First-principles data

| Crystal | System | Functional | Remark | Result | measured |
|---|---|---|---|---|---|
| BiSb$_3$S$_4$Te$_2$ | 2D sheet | r²SCAN | doubtful | valence band maximum below the vacuum level 6.16 eV | - |
| 3R-GaSe | 2D sheet, 2L | HSE06@PBE | - | computed energy gap 2.20 eV | GaSe (R3m): band gap 2.3 eV (film, doped, 3 layers, 77 K, Scanning tunnelling spectroscopy) |